Calculated properties

PBE gives an atomically thin sheet of boron monoarsenide in No. 194 (1L nanosheet) an ionization potential (IP) of 4.80 eV.
PBE predicts that the (010) surface of Bi2Sb2Se3Te3 in Cm (4.2 Å film) has a mean nearest-neighbour distance of 2.696 Å, a slab thickness between the outermost nuclei of 5.691 Å and a minimum distance between any two atoms of 2.584 Å.
PBE gives a neutral Co monovacancy in fluorite-type cobalt disilicide (24-atom host supercell) an average outward relaxation of the first-neighbor shell around the defect of -0.025 Å and a largest atomic shift in the host crystal of 0.025 Å.
PBE predicts that an atomically thin sheet of HfPt2Se6 in No. 12 (N = 2 layers) has an ionization potential (IP) of 5.28 eV.
PET-OMAD-S (machine-learned potential) gives Ti2AuCu in No. 99 a Voigt–Reuss–Hill shear modulus of 66.65 GPa, a VRH Young's modulus of 172.8 GPa, a single-crystal elastic constant C11 of 184.7 GPa, a single-crystal elastic constant C12 of 129.5 GPa, a single-crystal elastic constant C13 of 105.0 GPa and a single-crystal elastic constant C33 of 221.9 GPa.
PBEsol predicts that ordered Hf0.25Ti0.75O2 in No. 121 has a calculated density of 6.216 g/cm³, a mean nearest-neighbour distance of 1.897 Å, a lattice constant a of 4.834 Å, a unit-cell parameter c of 10.29 Å, a mean separation ⟨d⟩ between hafnium and its 4 closest neighbors of 2.060 Å and a mean separation ⟨d⟩ between titanium and its 4 closest neighbors of 1.893 Å.
WC predicts that InGa3SbP3 in No. 160 has a volume of 23.6 Å^3/atom.
PBEsol predicts that the (100) surface of rutile TiO2 in P42/mnm (11.5 Å film) has a calculated E_gap of 2.09 eV. When bulk TiO2 (rutile, P42/mnm) is measured, the band gap is 3.05 eV.
PBEsol predicts that In2GaAlO6 in R3 has a lattice constant a of 5.177 Å and a unit-cell parameter c of 14.05 Å.
CHGNet 0.3.0 (machine-learned potential) gives AgCoAlO3 in No. 44 (remark: not the ground state) a volume of 11.7 Å^3/atom.
rVV10 predicts that a neutral Se vacancy (next to 1 Se and 1 Te) in TeSe in P2 (24-atom cell) has a calculated gap between the highest occupied and lowest unoccupied levels of 0.000 eV.
PET-MAD-S 1.6+D3(BJ) (machine-learned potential) gives Mg3Cd3Te5S in No. 157 a volume of 31.8 Å^3/atom.
WC predicts that PbTa2SiC2Ge2 in P2 (remark: doubtful: the average over energy may be far from the value at the Fermi level itself, and can even change the other way) has a D(E) averaged from about 0.4 eV below to about 0.4 eV above E_F of 0.320 states/eV per atom.
PET-OMAD-S (machine-learned potential) predicts that a neutral Mo monovacancy in MoAlB MAB phase in No. 63 (30-atom cell, chemical potentials of the pure elements) has a formation energy E_f of 2.50 eV.
PET-OMAD-S (machine-learned potential) gives the (010) surface of Ti2CN in Pmmn (8.5 Å film) a surface energy σ of 1.69 J m⁻².
PBEsol predicts that a neutral N monovacancy (site 2 of 8) in ordered Ge0.5Si2.5N4 in No. 6 (28-atom cell, chemical potentials of the pure elements) has a formation energy E_f of 4.42 eV.
LDA predicts that an atomically thin sheet of ordered SnS1.5Se0.5 in No. 12 (1L nanosheet) has an ionization potential (IP) of 6.40 eV.
PET-MAD-S 1.6 (machine-learned potential) gives Te substituting for Sb in Al3PAsSb in No. 8 (1/6 substitution) an energy of substitution of -0.57 eV.
PBE gives the (100) surface of SrNi2Ge2 in I4/mmm (4.2 Å film) a surface energy σ of 0.95 J m⁻².
LDA predicts that the (10-10) surface of h-MgO in P63/mmc (15.1 Å film) has an ionization potential (IP) of 5.56 eV. As measured, MgO (Fm-3m) has an ionisation energy of 6.7 eV (MIES).
HSE06@PBE gives ordered InSe0.75S0.25 in No. 6 a calculated E_gap of 1.15 eV.
PET-MAD-S 1.6+D3(BJ) (machine-learned potential) gives YSc2Al2N5 in No. 12 an E_form of -1.80 eV per atom.
r2SCAN+D3(BJ)-ATM predicts that O substituting for N (site 2 of 2) in Ta5NbN3 in No. 8 (1/9 substitution) (remark: doubtful: it includes the strain energy of another functional's geometry) has an energy of substitution of -0.32 eV.
r²SCAN predicts that a (10-10)-oriented LaPd2In surface in No. 194 (4.0 Å thick film) (remark: doubtful: it includes the strain energy of another functional's geometry) has a surface energy σ of 1.32 J m⁻².
PBEsol predicts that TiMoSi4 in No. 13 has a D(E) averaged from about 0.4 eV below to about 0.4 eV above E_F of 0.401 states/eV per atom.
r²SCAN gives O substituting for N (site 3 of 3) in GaAl5N6 in No. 157 (16.7% O-doped) a lattice constant a of 5.422 Å, a unit-cell parameter c of 5.111 Å, an average of the 4 shortest interatomic distances from the doping site of 1.973 Å and a volume change per atom of 2.687 %.
HSE06@PBE predicts that K3Mo2O7I in No. 194 has a calculated largest energy gap near the Fermi level of 4.136 eV and a calculated gap between the highest occupied and lowest unoccupied levels of 4.136 eV.
PBE+D3(BJ) predicts that Pb substituting for In in thortveitite-type indium digermanate (1/6 substitution) has a calculated largest energy gap near the Fermi level of 1.146 eV and a calculated gap between the highest occupied and lowest unoccupied levels of 0.000 eV. As measured, undoped In2Ge2O7 (C2/m) has a band gap of 4.43 eV.
PBE predicts that a neutral Li-on-Mg antisite defect (site 7 of 7) in LiMg14Sn in No. 38 (32-atom host supercell) has a D(E) averaged from about 0.4 eV below to about 0.4 eV above E_F of 0.333 states/eV per atom.
PBEsol predicts that a (110)-oriented L10 NiFe surface in No. 123 (10.5 Å thick film) has a work function Φ of 4.72 eV.
LDA predicts that a (11-20)-oriented In3Ga2P2As3 surface in No. 160 (6.2 Å thick film) has a calculated E_gap of 0.49 eV.
SevenNet-l3i5 (machine-learned potential) predicts that HfGa2-type TiAl2 has an E_form of -0.47 eV per atom.